DFT results

- TiZn7 (space group Fm-3m): PBEsol volume 14.4 Å³/atom
- Ga₆CoBa (space group P4/mmm): SevenNet-l3i5 (machine-learned potential) volume 19.7 Å³/atom
- Al₂GaB₂Sb₅ (space group R3m), at 4 GPa: r2SCAN-L volume 23.4 Å³/atom
- AlMgCsP₂ (space group C2/m): PET-MAD-S 1.6 (machine-learned potential) volume 27.5 Å³/atom
- MoV₂O₈ (space group Cmm2), +1.5% uniaxial strain parallel to [100]: PBEsol volume 13.0 Å³/atom; vs expt.: unstrained MoV2O8 (Cmm2): volume = 13.18 Å³/atom (diffraction)
- AlCuAg₂Te₄ (space group I4̄): PET-MAD-S 1.6 (machine-learned potential) volume 29.2 Å³/atom
- InCu₂Zr₅ (space group I4/mmm): PET-OMat-S (machine-learned potential) volume 19.8 Å³/atom
- InZnPd₂Pt₄Mg₈ (space group P2/m): PET-MAD-S 1.6 (machine-learned potential) volume 16.3 Å³/atom
- Ru₇Ta (space group Fm3̄m): PET-MAD-S 1.6 (machine-learned potential) volume 14.0 Å³/atom
- WTa₂S₂Se₄ (space group P3m1): rev-vdW-DF2 volume 21.3 Å³/atom
- Cr₂LuYO₈ (space group I4̄m2), ferromagnetic order: r2SCAN volume 13.0 Å³/atom
- ZnHg₂PbTe₄ (space group R3m): PBEsol volume 27.4 Å³/atom
- post-perovskite MgGeO3 (space group Cmcm): PET-OMAD-S (machine-learned potential) volume 9.2 Å³/atom; vs expt.: MgGeO3 (C2/c): volume = 10.88 Å³/atom (293 K, diffraction)
- ordered Hf₀.₂Zr₀.₈N (space group I4/mmm): PBEsol volume 11.7 Å³/atom
- ZrS (space group P4/nmm): HSE06 volume 17.7 Å³/atom; vs expt.: volume = 19.88 Å³/atom (diffraction)
- TaVS₄ (space group P2/c): MACE-MPA-0 (machine-learned potential) volume 18.6 Å³/atom
- CdHgSTe (space group P3m1), +1% biaxial strain in the (11-20) plane: Stillinger-Weber (force field) volume 29.3 Å³/atom
- Al₅GaP₄As₂ (space group Cm), biaxial ε_∥ = +2%, (001) plane: PET-OMAD-S+D3(BJ) (machine-learned potential) volume 21.1 Å³/atom
- Hf₃GeO (space group Cmcm): PBEsol volume 15.9 Å³/atom
- Sn₂Si₄GeC (space group Pm), at 1.5 GPa: PET-OMat-S (machine-learned potential) volume 20.9 Å³/atom
- BaSrYTaO6 (space group I-4): PBEsol volume 14.3 Å³/atom
- ordered In₀.₅Ga₀.₅S₀.₅Se₀.₅ (space group Pmn2₁), biaxial ε_∥ = -2%, (001) plane: r2SCAN volume 23.6 Å³/atom
- C₁₈H₁₄O₂S₂ (space group P1̄), at 4 GPa: r2SCAN+D3(BJ)-ATM volume 8.6 Å³/atom; vs expt.: C18H14O2S2 (P-1) at ambient pressure: volume = 10.94 Å³/atom (293 K, diffraction)
- Sr2CaCoS6 (space group P21/c), spins alternating (001) planes: PBEsol volume 21.0 Å³/atom